Computed values

GLLB-SC gives trigonal GeBi3SbTe7 (space group P3m1, trigonal) (-2.25% biaxial strain in the (0001) plane) a directionally averaged hole effective mass (harmonic mean) of 0.119 m_e. In the lab, Be2Ta (C15, Fd-3m) at ambient pressure shows a = 6.507 Å. In the lab, Be2Ta (Fd-3m) at ambient pressure shows a density of 9.577 g/cm³ (X-ray density). r2SCAN meta-GGA gives Be2Ta (space group Fd-3m) (at 9 GPa) an a of 6.405 Å, a mass density of 10.06 g cm⁻³, a mean nearest-neighbour distance of 2.395 Å, a minimum first-shell distance around Be of 2.265 Å, a longest Be bond length in the first coordination shell of 2.265 Å and a ΔV/V0 of -4.669 %. optB88-vdW gives TaNbW2 (space group C2/m) (C2/m order with 67% unlike pairs) a cell volume per atom of 17.0 A^3/atom. PET-MAD-S 1.6+D3(BJ) (machine-learned potential) predicts that monoclinic Na3Li3Cl4I2 (space group P2/m, monoclinic) (-3% biaxial strain in the (100) plane) has a strain energy per atom of 7.330 meV/atom and an average in-plane normal stress (+ tensile, − compressive) of -1.869 GPa. DFT (PBEsol) predicts that rhombohedral intermetallic LaY (space group R3m, rhombohedral) (-0.5% biaxial strain in the (0001) plane) has a density of states within about 0.2 eV of the Fermi energy of 1.441 states/eV per atom, a strain energy per atom of 0.473 meV/atom and an average in-plane normal stress (+ tensile, − compressive) of -0.437 GPa. r2SCAN meta-GGA predicts that orthorhombic tungsten silicide W2Si (space group Ibam, orthorhombic) has a mass density of 15.18 g cm⁻³, a mean nearest-neighbour distance of 2.514 Å, an a of 5.950 Å, a lattice constant b of 5.950 Å, a cell length c of 4.893 Å and a ⟨d⟩ from the Si site to its 6 NNs of 2.514 Å. Measurements on NaO3Cl (P213) find a formation enthalpy of -86.7 kcal/mol. PBEsol+D3 predicts that monoclinic NaO3Cl (space group P2_1/m, monoclinic) has a formation energy from the elements of -0.94 eV per atom. DFT (PBEsol) gives B2 rhodium aluminide a density of states within about 0.2 eV of the Fermi energy of 0.268 states/eV per atom, a mean Fermi speed of 5.149 10⁵ m/s, a Voigt–Reuss–Hill shear modulus of 95.88 GPa, a VRH-averaged elastic modulus E of 249.4 GPa, a C11 of 305.0 GPa and a C12 of 160.3 GPa. MACE-MPA-0 (machine-learned potential) gives tetragonal strontium hafnium ruthenium oxide Sr2HfRuO6 (space group I4/m, tetragonal) (+2% biaxial strain in the (100) plane) a cell volume per atom of 13.5 A^3/atom. PET-OMat-S (machine-learned potential) gives 1T-iridium ditelluride (remark: doubtful: it includes the strain energy of another functional's geometry) an energy difference ΔE vs. the pyrite-type (Pa-3) polymorph of -28.16 meV/atom. DFT (PBE) predicts that cubic lead dichloride (PbCl2) (space group Fm-3m, cubic) (+3% uniaxial strain along [110], other dimensions held) has a strain energy per atom of 3.608 meV/atom and a σ_uniaxial (tensile > 0) of 1.431 GPa. r2SCAN meta-GGA gives orthorhombic dicesium trisulfide (Cs2S3) (space group Cmc2_1, orthorhombic) a longest S bond length in the first coordination shell of 2.081 Å. GFN1-xTB (tight binding) gives B5P3As2 (space group R3m) (+3% biaxial strain in the (0001) plane) a directionally averaged hole effective mass (harmonic mean) of 0.237 m_e, a strain energy per atom of 26.52 meV/atom and an average in-plane normal stress (+ tensile, − compressive) of 10.71 GPa. PET-OMAD-S+D3(BJ) (machine-learned potential) predicts that rhombohedral Ge3Hf3N8 (space group R-3m, rhombohedral) has a C44 of 102.8 GPa, a Poisson's ratio (Voigt–Reuss–Hill average) of 0.263, a polycrystalline longitudinal elastic wave velocity vl of 6.581 km/s, an aggregate shear-wave velocity VS of 3.733 km/s and a Debye temperature (elastic) of 549.0 K. HSE06@PBE predicts that KTaF6 (space group P42/mcm) has a theoretical smallest valence-to-conduction band gap at the same k-point of 8.990 eV. TPSS predicts that monoclinic magnesium cadmium mercury selenide Mg3Cd4HgSe8 (space group Pm, monoclinic) (+2% biaxial strain in the (010) plane) has a directionally averaged hole effective mass (harmonic mean) of 0.311 m_e. r2SCAN meta-GGA gives orthorhombic indium aluminum nitride In3Al2N5 (space group Imm2, orthorhombic) a cell volume per atom of 13.3 A^3/atom. rigid-ion Morse (force field) gives rhombohedral zinc zirconate (ZnZrO3) (space group R3c, rhombohedral) a Voigt–Reuss–Hill shear modulus of 98.89 GPa, a VRH-averaged elastic modulus E of 250.8 GPa, a C11 of 309.0 GPa, a C12 of 114.4 GPa, a C13 of 123.4 GPa and a C33 of 283.8 GPa. DFT (PBEsol) predicts that orthorhombic iron nickel boride FeNiB2 (space group Amm2, orthorhombic) (-1.5% biaxial strain in the (001) plane) has a cell volume per atom of 7.6 A^3/atom. r2SCAN meta-GGA predicts that rorisite (CaFCl) (space group P4/nmm, tetragonal) (+2.4% biaxial strain in the (100) plane) has a strain energy per atom of 5.297 meV/atom and an average in-plane normal stress (+ tensile, − compressive) of 2.249 GPa. r2SCAN meta-GGA gives monoclinic hafnium tungsten titanium silicide HfWTi2Si4 (space group Pm, monoclinic) (+1% biaxial strain in the (010) plane) a cell volume per atom of 15.2 A^3/atom. Experimentally, Mo2S3Se (alloy, P63/mmc) has an optical gap of 1.79 eV (1 layer, photoluminescence). GFN1-xTB (tight binding) predicts that trigonal Mo2S3Se (space group P3m1, trigonal) (remark: doubtful: it relaxed to a cell whose proportions differ from the given one's by over 8%) has a theoretical bandgap energy of 0.76 eV. DFT (PBE) gives trigonal Sn3SeTe2 (space group P-3m1, trigonal) (-1.5% biaxial strain in the (0001) plane) a strain energy per atom of 3.317 meV/atom and an average in-plane normal stress (+ tensile, − compressive) of -1.143 GPa. rev-vdW-DF2 gives cubic perovskite strontium tin oxide (+2% uniaxial strain along [001]) a strain energy per atom of 3.880 meV/atom and a σ_uniaxial (tensile > 0) of 4.327 GPa.